Calculated properties

GGA-PBE predicts that hexagonal Zr₃Rh₃Sn₂Si (space group #189) has a computed E_g of 0.00 eV.
r²SCAN gives Li2CuP (space group P63/mmc) a computed E_g of 0.00 eV.
HSE predicts that cubic Rb₂KLuF₆ (space group #225) has a computed E_g of 7.96 eV.
r²SCAN gives NaLiS (space group P-62m) a computed E_g of 3.81 eV.
GW (G₀W₀@r2SCAN) predicts that trigonal ZnGaSbTe (space group #156) (start: r²SCAN) has a computed E_g of 0.91 eV.
HSE gives trigonal Cs₂SiF₆ (space group #164) a computed E_g of 9.14 eV.
r²SCAN gives trigonal Ni₂ZnAl (space group #164) a computed E_g of 0.00 eV.
r2SCAN+U gives KFe(SO4)2 (space group C2/m) a computed E_g of 2.41 eV.
r2SCAN+D3 gives rhombohedral HgTaS₂ (space group #166) a computed E_g of 0.00 eV.
r2SCAN+rVV10 gives perovskite-type RbNbO₃ (space group #38) a computed E_g of 2.66 eV.
r2SCANh gives CaCu2Se2 (space group P-3m1) a computed E_g of 1.85 eV.
r²SCAN gives trigonal LiRuWO₆ (space group #163) a computed E_g of 0.26 eV.
HSE gives rhombohedral Li₂Ca(CO₃)₂ (space group #148) a computed E_g of 6.51 eV.
r²SCAN predicts that orthorhombic Cr₃OsO₈ (space group #65) has a computed E_g of 0.00 eV.
r2SCAN0 predicts that triclinic BeHB₂O₄(OH) (space group #1) has a computed E_g of 8.46 eV.
r2SCAN+U predicts that Ba2MnO3 (space group C2/c) has a computed E_g of 2.74 eV.
r²SCAN gives triclinic Na₂Rh₂F₁₃ (space group #1) a computed E_g of 0.00 eV.
GGA-PBE predicts that cubic FeMoO₄ (space group #216) has a computed E_g of 0.00 eV.
HSE gives Li2AgAsSe4 (space group I-42m) a computed E_g of 1.78 eV.
HSE gives orthorhombic CsP₂O₄N (space group #31) a computed E_g of 6.37 eV.
r²SCAN predicts that Os3Be8B6 (space group Cm) has a computed E_g of 0.00 eV.
HSE predicts that CsMgSF (space group Cmcm) has a computed E_g of 3.53 eV.
HSE06+D3 predicts that orthorhombic BaGeOTeSe (space group #19) has a computed E_g of 2.79 eV.
HSE predicts that monoclinic Rb₂KScF₆ has a computed E_g of 8.74 eV.
r2SCAN0 gives tetragonal LiBF₄ (space group #82) a computed E_g of 11.81 eV.
HSE gives monoclinic Ca₂PbIrO₆ (space group #4) a computed E_g of 1.24 eV.
In experiments on Al0.5Ga1.5O3 (alloy, monoclinic beta, C2/m), the band gap is 5.15 eV (film, XPS energy loss onset). HSE predicts that monoclinic Ga₃AlO₆ (space group #8) has a computed E_g of 4.61 eV.
HSE predicts that orthorhombic NaAlTe₂ (space group #33) has a computed E_g of 3.21 eV.
r2SCANh predicts that monoclinic CaLa₂TiO₆ (space group #14) has a computed E_g of 4.67 eV.
r2SCAN+U+rVV10 predicts that CaMnInO4 (space group Imma) has a computed E_g of 1.04 eV.
r²SCAN gives tetragonal Li₃BN₂ (space group #122) a computed E_g of 3.89 eV.
HSE gives monoclinic La₄GdS₄Cl (space group #12) a computed E_g of 0.00 eV.